{"compound": "Hf3CN2", "space_group": "P-3m1, no. 164", "method": "r2SCAN meta-GGA", "mean atomic volume [A^3/atom]": 11.9}
{"compound": "Y2Pt3AlSi4", "space_group": "P-4m2, no. 115", "method": "r2SCAN meta-GGA", "mean atomic volume [A^3/atom]": 17.2}
{"compound": "LaMgPd2Al", "space_group": "I-4m2, no. 119", "method": "r2SCAN meta-GGA", "mean atomic volume [A^3/atom]": 20.6}
{"compound": "Cs4Th2(P2S6)3", "space_group": "P-1, no. 2", "method": "r2SCAN+rVV10", "mean atomic volume [A^3/atom]": 27.1}
{"compound": "SrHg2", "space_group": "P6/mmm", "method": "r2SCAN meta-GGA", "mean atomic volume [A^3/atom]": 28.6, "expt.": "volume 27.13 Å³/atom (diffraction)"}
{"compound": "Ge(NH3)2F4", "space_group": "P21/c, no. 14", "method": "r2SCAN+rVV10", "mean atomic volume [A^3/atom]": 9.0}
{"compound": "HoFe4Al8", "space_group": "I4/mmm, no. 139", "method": "r2SCAN meta-GGA", "mean atomic volume [A^3/atom]": 14.5}
{"compound": "V6NiGa", "space_group": "Pm-3", "method": "r2SCAN meta-GGA", "mean atomic volume [A^3/atom]": 12.9}
{"compound": "In2ZrBr6", "space_group": "P21/c", "method": "r2SCAN+rVV10", "mean atomic volume [A^3/atom]": 31.9}
{"compound": "ordered Hf0.5Zr0.5Rh", "space_group": "Amm2, no. 38", "method": "r2SCAN meta-GGA", "mean atomic volume [A^3/atom]": 17.8}
{"compound": "MgAuAl", "space_group": "Pnma, no. 62", "method": "r2SCAN meta-GGA", "mean atomic volume [A^3/atom]": 18.0}
{"compound": "RbYTiS4", "space_group": "P21/m, no. 11", "method": "r2SCAN+rVV10", "mean atomic volume [A^3/atom]": 26.6}